Simulation summary

compound & symmetry & system & theory & remark & result & expt. \\
\hline
molybdenum disulphide & - & 2D sheet & DFT (PBE) & - & EA 4.17 eV & - \\
LiAlO2 & P4/mmm & - & HSE06@PBE & - & calculated bandgap 5.87 eV & - \\
Sr2ZrSnO6 & Fm-3m & - & MACE-MPA-0 (machine-learned potential) & - & polycrystalline shear modulus in the Voigt-Reuss-Hill approximation 85.66 GPa; isotropic Young's modulus in the Voigt–Reuss–Hill (VRH) scheme 215.4 GPa; C11 292.1 GPa; C12 76.02 GPa; C44 73.32 GPa; ν (Hill average) 0.258 & - \\
PbBi & - & (010) slab, thickness ≈ 13 Å, indices referred to the ordered cell, In substituted for the outermost Pb & DFT (PBE) & - & vacuum work function 4.03 eV & - \\
BeCd2SSe2 (010) surface & Imm2, orthorhombic & film 6.1 angstroms in thickness & HSE06@PBE & - & calculated smallest valence-to-conduction band gap at the same k-point 2.172 eV & - \\
cadmium oxide & F-43m, cubic & - & PBE+D3 & - & atomic volume 17.0 A^3/atom & CdO (Fm-3m): volume 12.94 Å³/atom (diffraction) \\
Sn2SiGe3 & P3m1, trigonal & In incorporated on the Sn sublattice (InSn) (next to 3 Ge and 1 Si), 1 in every 8 substituted & rev-vdW-DF2 & doubtful: it includes the strain energy of another functional's geometry & ΔE_sub 0.33 eV & - \\
Ta3AlC2 & P63/mmc, hexagonal & Fe incorporated on the Al sublattice (FeAl), 16.7% Fe substitution & DFT (PBE) & - & lattice constant a 3.106 Å; unit cell dimension c 19.17 Å; mean dopant–neighbour distance over the 12 closest atoms 2.975 Å; relative variation of the volume per atom -0.079 % & - \\
Sr2ZrTiO6 & Fm-3m, cubic & - & PET-MAD-S 1.6+D3(BJ) (machine-learned potential) & doubtful: the cell and its end members may not have kept one structure & mixing energy relative to SrTiO3 and SrZrO3 in the Pm-3m structure 1.192 meV per atom & - \\
rutile-type silica (001) surface & - & film 4.0 angstroms in thickness & PBE+D3(BJ) & - & ionization energy 7.01 eV & SiO2 (amorphous): ionisation energy 9.4 eV \\
m-hafnia & - & neutral O monovacancy (VO) (4-fold site), supercell of 24 atoms, under oxygen-rich conditions & WC & doubtful: it includes the strain energy of another functional's geometry & E_form 6.70 eV & - \\
TaPbSe2 & P-6m2, hexagonal & - & AM05 & - & Fermi velocity averaged over the Fermi surface 5.288 10⁵ m/s & - \\
TiNbCu4 (110) surface & Amm2, orthorhombic & film 3.8 angstroms in thickness & WC & - & vacuum work function 3.46 eV & - \\
monoclinic copper(II) fluoride (010) surface & - & film 7.0 angstroms in thickness & DFT (PBE) & doubtful & density of states within about 0.2 eV of the Fermi energy 1.271 states/eV per atom & - \\
W2SSe3 & C2/m, monoclinic & - & r²SCAN+D3(BJ) & - & atomic volume 19.9 A^3/atom & - \\
SnS2 & I41/amd & - & HSE06@PBE & - & calculated widest band gap in the vicinity of the Fermi level 2.031 eV; calculated energy of the lowest unoccupied state relative to the highest occupied state 2.031 eV & SnS2 (CdI2 type, berndtite, P-3m1): band gap 2.2 eV \\
MoWS3Se & P3m1, trigonal & neutral Mo monovacancy (VMo) (next to 6 S), calculated in a cell of 36 atoms & r²SCAN+rVV10 & doubtful: the moment doesn't fit the electron count, so bands are partly filled on this k-mesh & calculated energy of the lowest unoccupied state relative to the highest occupied state 0.000 eV & - \\
fcc cobalt (111) surface & - & film 10.0 angstroms in thickness & DFT-LDA & - & calculated bandgap 0.00 eV & bulk Co (A1, Fm-3m): band gap 0 eV (metallic, no gap) \\
molybdenum & - & - & LDA (VWN) & - & density of states within about 0.2 eV of the Fermi energy 0.633 states/eV per atom; Fermi velocity averaged over the Fermi surface 7.848 10⁵ m/s & - \\
MgHgIn4S8 & F-43m, cubic & - & PET-MAD-S 1.6 (machine-learned potential) & - & formation energy from the elements -0.87 eV per atom & - \\
Cd2SeTe & P-4m2, tetragonal & As incorporated on the Se sublattice (AsSe), 1 in every 8 substituted & DFT (PBE) & - & ΔE_sub 1.78 eV & - \\
Sb2Se2Te & - & 2D sheet, biaxial strain ε∥ = -1.6% & DFT (PBEsol) & doubtful & EA 4.38 eV & - \\
proustite (silver thioarsenite) & - & neutral native As interstitial (As_i), 28-atom supercell, referenced to the pure elements & MACE-MPA-0+D3(BJ) (machine-learned potential) & - & E_form 0.84 eV & - \\
Al2AsN & Cm, monoclinic & - & MACE-MPA-0 (machine-learned potential) & doubtful: it relaxed to a cell whose proportions differ from the given one's by over 8% & atomic volume 15.9 A^3/atom & - \\
WMo3Te6S2 & Pm, monoclinic & - & r2SCAN meta-GGA & doubtful: it includes the strain energy of another functional's geometry & formation energy from the elements -0.42 eV per atom & - \\
InGaAl2O6 & R3, rhombohedral & neutral O monovacancy (VO) (4-fold site), 40-atom supercell, referenced to the pure elements & MACE-MPA-0 (machine-learned potential) & - & E_form 5.32 eV & - \\
Fe3Ni (110) surface & Fm-3m, cubic & film 7.9 angstroms in thickness & DFT (PBEsol) & - & vacuum work function 4.91 eV & - \\
In3AlAs4 & Cm & (010) surface, 10.5 Å film & DFT (PBEsol) & - & EA 4.23 eV & - \\
MnFeGe4 (100) surface & I422, tetragonal & film 8.8 angstroms in thickness & PET-OMat-S (machine-learned potential) & - & γ_surf 1.27 J m⁻² & - \\
KCdSb (100) surface & P4/nmm, tetragonal & film 11.9 angstroms in thickness & DFT (PBEsol) & - & EA 3.18 eV & - \\
TiBrCl & P4/nmm & (100) surface, 9.2 Å film & DFT (PBEsol) & doubtful: it includes the strain energy of another functional's geometry & γ_surf 0.25 J m⁻² & - \\
rocksalt scandium monosulfide & - & N incorporated on the S sublattice (NS), 1 in every 16 substituted & DFT (PBEsol) & - & ΔE_sub 0.37 eV & - \\